DFT results

| Formula | Symmetry | System | Method | Remark | Result | experimental value |
|---|---|---|---|---|---|---|
| W2MoS4Se2 | - | Fe_W center (next to 6 S) in a sheet, x_Fe = 25% | r2SCAN | - | workfunction 5.14 eV | - |
| Cr | Im-3m | (110) surface, 6.0 Å film | PBE | doubtful | workfunction 3.96 eV | Cr (Im-3m): work function 4.4 eV (photoelectric) |
| YCl | R-3m | sheet, 1 layer | r2SCAN+D3(BJ) | - | workfunction 4.66 eV | - |
| cristobalite-type germanium dioxide(001) surface | P41212 | thickness t = 9.1 Å | PBE+D3(BJ) | - | electron affinity 6.14 eV | - |
| In5AlN6 | P3m1 | neutral In vacancy (site 1 of 5), 36-atom cell | r2SCANh+D4 | - | M_tot per cell 3 Bohr magnetons; largest local spin magnetic moment μ_spin 0.647 Bohr magnetons | - |
| Ti (titanium) | P6/mmm | (0001) facet, thickness t = 10.3 Å | PBEsol | - | workfunction 3.69 eV | Ti (P63/mmc): work function 4.45 eV ((0001) face) |
| NaMnO2 | P2/c | neutral O interstitial, 32-atom cell | vdW-DF2 | - | M_tot per cell 0.000 Bohr magnetons; largest local spin magnetic moment μ_spin 3.421 Bohr magnetons | - |
| B20 cobalt monosilicide(001) surface | - | thickness t = 4.4 Å | RPBE | - | workfunction 4.50 eV | CoSi (P213): work function 4.87 eV (polycrystal) |
| Li2TaNbO6 | Amm2 | (010) surface, 6.6 Å film | PBE | doubtful: it includes the strain energy of another functional's geometry | surface energy 0.16 J/m² | - |
| AuGe2 | Fm-3m | - | MS2 | doubtful: it includes the strain energy of another functional's geometry | formation energy per atom 0.06 eV per atom | - |
| In2AlP2As(010) surface | Imm2 | thickness t = 12.4 Å | rev-vdW-DF2 | - | electron affinity 4.22 eV | - |
| Cd6SSe2Te3 | Cm | - | PBE+D3(BJ) | - | electron effective mass m* 0.07 m₀ | - |
| Al5GaAs6(10-10) surface | P31m | thickness t = 6.1 Å | HSE06@PBE | - | electron affinity 4.28 eV | - |
| W3GeSi5 | Fmm2 | - | PBEsol | doubtful | average DOS within approximately ±0.2 eV of the Fermi level 0.099 states/eV per atom | - |
| In5Al2GaP3Sb5 | Pm | - | SevenNet-l3i5 (machine-learned potential) | - | formation energy per atom -0.18 eV per atom | - |
| MgSiO3 (magnesium metasilicate) | C2/m | - | revPBE | - | directional harmonic mean hole mass ⟨1/mh*⟩⁻¹ 2.761 m₀ | - |
| wurtzite magnesium telluride(10-10) surface | - | thickness t = 4.0 Å | PBE+D3 | doubtful: it includes the strain energy of another functional's geometry | surface energy 0.38 J/m² | - |
| ordered Ta0.6Nb0.4N | Amm2 | - | optB86b-vdW | - | average DOS within approximately ±0.4 eV of the Fermi level 0.102 states/eV per atom | - |
| alpha-alumina | - | V_Al⁰ center, 40-atom host supercell | LDA | - | computed maximum gap around the Fermi energy 5.452 eV; computed energy gap between occupied and unoccupied states 0.000 eV | undoped Al2O3 (R-3c): band gap 8.8 eV |
| alpha-germanium selenide | - | 2D slab, 1 monolayer | LDA | - | electron affinity 3.71 eV | GeSe (Pnma): electron affinity 4.27 eV (ionisation energy less the band gap) |
| PbGeO4(010) surface | Cmmm | thickness t = 10.3 Å | revPBE+D3(BJ) | doubtful: the gap is so narrow that the bands may be crossed or inverted | computed smallest valence-to-conduction band gap at the same k-point 0.177 eV | - |
| ordered Sn0.1Ge0.9 | Cm | V_Ge⁰ center (site 3 of 9), 30-atom host supercell | GFN1-xTB (tight binding) | - | average DOS within approximately ±0.4 eV of the Fermi level 0.250 states/eV per atom | - |
| AuInTe2 | P3m1 | - | PBE+D3(BJ) | - | average DOS within approximately ±0.2 eV of the Fermi level 0.236 states/eV per atom | - |
| silicon-I(110) surface | - | H-terminated 17.4 Å slab | PBEsol | - | computed E_gap 0.75 eV | bulk Si (Fd-3m): band gap 1.1 eV (bulk) |